Calculated properties

SrCaP2 [#189] | derived from the RPA on formation and cohesion (on r²SCAN's orbitals) | gravimetric heat of formation (RPA, exothermic positive): 2.472 kJ/g
Ti2Mn3Si [P63/mmc] | r²SCAN (remark: the magnetic order is undecided) | magnetic moment per atom: 0.20 μB/atom
HfGaGe [#63] | r²SCAN | cell volume per atom: 17.6 A^3/atom
alpha-titanium silicon carbide | r²SCAN | bulk modulus B0: 193 GPa [experiment: bulk modulus = 206 GPa (diamond-anvil cell XRD)]
petedunnite (CaZnSi2O6) | r²SCAN | magnetic moment per atom: 0.00 μB/atom
FeInF6 [#148] | r²SCAN+U | magnetic moment per atom: 0.00 μB/atom
Bi5Al2O12 [#12] | r²SCAN | ρ_calc: 8.57 g/cc | energy relative to the most stable decomposition products: 76 meV/atom | cohesion energy: 4.44 eV per atom | N(EF): 0.30 per eV per atom
Na2CdSiO4 [Pc] | G0W0 with spin-orbit coupling | calculated E_gap: 5.35 eV
SrLa2O4 [#227] | G0W0 with spin-orbit coupling | calculated E_gap: 5.53 eV
Cu2MnI4 [#121] | HSEsol | cell volume per atom: 31.4 A^3/atom
Ba3FeSbO7 [#107] | r²SCAN+U | ρ_calc: 6.43 g/cc | energy relative to the most stable decomposition products: 2 meV/atom
SrS3 (strontium trisulfide) [#41], (100) surface | r²SCAN | γ_surf: 0.34 J/m^2
Fe2O(SO4)2 [#12], double counting: following, bands: pbesol, kelvin: 600 | PBEsol+DMFT at 600 K, paramagnetic | maximum persistent local moment μ_loc (one Cartesian component, paramagnetic DMFT): 4.70 μ_B | largest instantaneous local magnetic moment along one axis from DMFT: 4.73 μ_B
Ti6AuSb [#200] | r²SCAN | ΔHf: -0.41 eV per atom
kotoite-type magnesium orthoborate | diffusion Monte Carlo on cohesion (with LDA's fixed nodes, against r²SCAN) | diffusion Monte Carlo correction to the cohesive energy: -0.06 eV per atom
Al4CO4 (aluminum tetraoxycarbide) [#36] | the RPA on formation and cohesion (on r²SCAN's orbitals) | formation energy in the random phase approximation: -2.59 eV per atom | atomisation energy per atom within the random phase approximation (RPA): 5.91 eV per atom [experiment: formation enthalpy = -2303 kJ/mol (powder, 298.15 K, vapour pressure measurements)]